{"formula": "B2 FeAl", "case": "(110) in-plane biaxial strain of +2%", "xc": "r2SCAN", "DOS within ~0.2 eV of EF [states/eV per atom]": 0.952, "average vF [10⁵ m/s]": 3.614, "spin polarization around the Fermi energy [%]": -60.76, "largest local spin magnetic moment μ_spin [μ_B]": 2.088, "observed": "unstrained FeAl (Pm-3m): ordered moment 0 μB (for Fe)"}
{"formula": "CoZnO2", "sg": "P-6m2, no. 187", "xc": "rigid-ion Morse (force field)", "remark": "doubtful: it relaxed to a cell whose proportions differ from the given one's by over 8%", "polycrystalline shear modulus in the Voigt-Reuss-Hill approximation [GPa]": 45.85, "E_Hill [GPa]": 124.4, "elastic stiffness c11 [GPa]": 188.3, "elastic stiffness c12 [GPa]": 154.7, "elastic stiffness c13 [GPa]": 92.01, "elastic stiffness c33 [GPa]": 247.5}
{"formula": "ZnCdSc4Se8", "sg": "C2", "xc": "PET-MAD-S 1.6 (machine-learned potential)", "bulk modulus B0 [GPa]": 27}
{"formula": "KLaHf2O6", "sg": "P4/mmm", "xc": "MACE-MPA-0+D3(BJ) (machine-learned potential)", "elastic stiffness c44 [GPa]": 77.65, "polycrystalline Poisson's ratio ν (Hill average)": 0.280, "polycrystalline P-wave velocity [km/s]": 6.297, "polycrystalline transverse sound velocity [km/s]": 3.484, "Debye temperature (elastic) [K]": 481.8}
{"formula": "skutterudite BaFe4Sb12", "xc": "PBE", "cell parameter a [Å]": 9.240, "observed": "a = 9.201 Å (polycrystal, powder X-ray diffraction)"}
{"formula": "Hf2Ti3CN4", "sg": "R3m", "case": "-3% biaxial strain in the (0001) plane", "xc": "r2SCAN", "DOS within ~0.2 eV of EF [states/eV per atom]": 0.334}
{"formula": "Ba2LaNbO6", "sg": "C2/m", "case": "+2% biaxial strain in the (001) plane", "xc": "PBEsol", "V/N [Å³ per atom]": 16, "observed": "unstrained Ba2LaNbO6 (C2/m): volume 15.61 Å³/atom (300 K, diffraction)"}
{"formula": "NaBiSn2O6", "sg": "P4/mmm, no. 123", "xc": "WC", "computed lowest direct bandgap [eV]": 2.068}
{"formula": "PbSi7", "sg": "Pm, no. 6", "xc": "LDA", "DOS within ~0.4 eV of EF [states/eV per atom]": 0.088}
{"formula": "Sb2Se2Te", "case": "sheet", "xc": "PBEsol", "remark": "doubtful", "CBM depth below vacuum [eV]": 4.8}
{"formula": "Ca2Hf2SiCl5", "sg": "Immm, no. 71", "xc": "SCAN", "remark": "doubtful: it includes the strain energy of another functional's geometry", "E_f [eV per atom]": -1.7}
{"formula": "HfTaSi2", "sg": "Cmmm, no. 65", "xc": "PBE", "remark": "doubtful", "average vF [10⁵ m/s]": 5.283}